DFT results

| crystal | space group | case | method | remark | result | expt. |
|---|---|---|---|---|---|---|
| CrGe$_2$S$_3$ | #71 | +2.4% uniaxial strain along [001] | LDA | - | magnetization M 0.67 Bohr magnetons per atom | - |
| Sr$_2$TiRuO$_6$ | #123 | - | LDA | - | average DOS within approximately ±0.2 eV of the Fermi level 0.346 states/eV per atom | - |
| SnGeSi$_4$N$_8$ | #6 | +1.5% biaxial strain in the (001) plane | GFN1-xTB (tight binding) | - | strain energy E$_s$ 4.246 meV atom⁻¹; avg. in-plane stress (+ = tension) 3.895 GPa | - |
| TiNiSi | F-43m | - | PBE | - | G$_{VRH}$ 92.99 GPa; modulus of elasticity (Hill average) 234.2 GPa; C$_{11}$ 271.9 GPa; C$_{12}$ 107.1 GPa; C$_{44}$ 100.8 GPa | - |
| TaMoS$_2$Se$_2$ | #187 | - | PBE+D3(BJ) | - | ΔH$_f$ -0.94 eV atom⁻¹ | - |
| SnO | - | sheet, +1.6% uniaxial strain in its plane, at right angles to a shortest lattice vector | PBEsol | - | electron affinity χ 2.53 eV | - |
| Si$_2$CGe | #156 | - | r2SCAN | without LO-TO splitting | top zone-centre optical mode 720 1/cm | - |
| HfZrSn$_2$S$_8$ | - | two-dimensional crystal | LDA | - | ionization potential (IP) 6.69 eV | - |
| Ca2AlNbO6 | P4/mmm | - | PBEsol | - | computed band gap 1.11 eV | - |
| SnSi$_3$C$_4$ | #8 | - | PET-MAD-S 1.6 (machine-learned potential) | - | lowest ω$_{opt}$(Γ) (< 0 if imaginary) 166.0 1/cm | - |
| monteponite (cadmium oxide) | - | at 16 GPa | SCAN | - | volume per atom 11.9 A^3/atom | CdO (Fm-3m) at ambient pressure: volume = 12.95 Å³/atom (diffraction) |
| C15 CsBi$_2$ | - | on the lattice of RbBi2 | PBEsol | - | compression modulus 36 GPa | - |